Computed values

Task: estimate the LDA result for C13H10N4Te5 in C2, monoclinic (+1.5% isotropic strain within the (010) plane).
Answer: calculated bandgap 1.17 eV

Q: What does HSE06 give for TiV2C2 in Immm, orthorhombic?
A: The calculated bandgap is 0.00 eV.

Q: What does HSE06 give for Sr4Li3AgTe4F4 in I-42m, tetragonal (-1% uniaxial deformation along [110])?
A: The calculated bandgap is 3.29 eV.

Task: estimate the vdW-DF-cx result for Al3Sb2As in Cmcm, orthorhombic.
Answer: calculated bandgap 0.00 eV

Task: estimate the HSE06 result for Li2SnI4 in P1, triclinic (P1 atomic arrangement with 38% mixed pairs).
Answer: calculated bandgap 2.21 eV

Q: What does rVV10 give for FeNb2S6 in Cm, monoclinic?
A: The calculated bandgap is 1.07 eV.

Q: What does rMS-RPBEl give for UPt4B in P6/mmm, hexagonal (+1% isotropic strain within the (11-20) plane)?
A: The calculated bandgap is 0.00 eV.

Q: What does revTPSS give for Mo4GaGeC2 in P-6m2, hexagonal?
A: The calculated bandgap is 0.00 eV.

Task: estimate the PBEsol result for LaTiO3 in P3m1 (on the lattice of LaScO3).
Answer: calculated bandgap 0.00 eV
When unstrained LaTiO3 (perovskite) is measured, the band gap is 0.2 eV (Mott insulator).

Q: What does PBEsol give for BaSbAs2 in C2/m, monoclinic (external pressure of 2 GPa)?
A: The calculated bandgap is 0.00 eV.

Q: What does LDA give for In2AlN3 in P3m1, trigonal (+1% uniaxial deformation along [0001])?
A: The calculated bandgap is 0.27 eV.

Task: estimate the HISS result for LaGa2 in P6/mmm, hexagonal (-1% uniaxial deformation along [1-100]).
Answer: calculated bandgap 0.00 eV
Experiment gives unstrained LaGa2 (P6/mmm) a band gap of 0 eV (a metal, no gap).

Q: What does r2SCAN+D3(BJ) give for C2H10N2O5 in P21212?
A: The calculated bandgap is 3.79 eV.

Task: estimate the WC result for ordered Ba0.5Sr0.5O in P-6m2, hexagonal ([11-20] axis strained by +2%, remaining dimensions unchanged).
Answer: calculated bandgap 2.63 eV

Task: estimate the HSE06 result for GeCSi6 in Cmm2 (remark: doubtful).
Answer: calculated bandgap 0.38 eV

Q: What does WC give for Ca2LaYAl4Si4 in C2/m?
A: The calculated bandgap is 0.00 eV.

Q: What does PBEsol give for TaCr3S8 in R-3m, rhombohedral (120° spin structure)?
A: The calculated bandgap is 0.00 eV.

Task: estimate the PBEsol result for InTa3Bi5 in P6/mmm, hexagonal (at the lattice parameters of InTi3Bi5).
Answer: calculated bandgap 0.00 eV

Q: What does LDA give for Tl2FeSe2 in Ibam, orthorhombic (remark: not the ground state)?
A: The calculated bandgap is 0.00 eV.

Task: estimate the r2SCAN result for TeSeO4 in Ima2 (-3% biaxial strain in the (100) plane).
Answer: calculated bandgap 3.15 eV

Q: What does r2SCAN give for XeF2 in I4/mmm (at 4 GPa)?
A: The calculated bandgap is 3.01 eV.

Task: estimate the vdW-DF-C09 result for Sc4IrNi2Zn in R-3m, rhombohedral (-1.5% uniaxial deformation along [1-100]).
Answer: calculated bandgap 0.00 eV

Q: What does r2SCANh give for SnIBr2 in C2/m, monoclinic (-3% isotropic strain within the (001) plane)?
A: The calculated bandgap is 2.91 eV.

Q: What does HSE06 give for Cu4NiSn in C2, monoclinic?
A: The calculated bandgap is 0.00 eV.

Q: What does HSE06 give for Zr2In2C in R-3m?
A: The calculated bandgap is 0.00 eV.

Task: estimate the r2SCAN+rVV10 result for AgNCO in Cmcm (at 4 GPa).
Answer: calculated bandgap 1.81 eV
When AgNCO (Cmcm) at ambient pressure is measured, the optical gap is 4.0 eV (optical).

Task: estimate the PBEsol+DMFT result for PdCoNi4 in Pmmm, orthorhombic.
Answer: calculated bandgap 0.00 eV

Q: What does HSE06 give for W5Cu in C2/m?
A: The calculated bandgap is 0.00 eV.

Q: What does LAK give for LuTaO4 in Cmc2_1, orthorhombic (+1% uniaxial deformation along [001])?
A: The calculated bandgap is 4.22 eV.

Q: What does LDA give for Al2Te3 in I4_1md, tetragonal (+2.4% uniaxial deformation along [110])?
A: The calculated bandgap is 1.68 eV.
When unstrained Al2Te3 (phase not stated) is measured, the band gap is 2.4 eV.

Task: estimate the SCAN result for CaNiF6 in R-3, rhombohedral.
Answer: calculated bandgap 2.62 eV

Task: estimate the BEEF-vdW result for Cu4BeZnGe2Se6Te2 in Pm, monoclinic (-1.6% isotropic strain within the (001) plane).
Answer: calculated bandgap 0.00 eV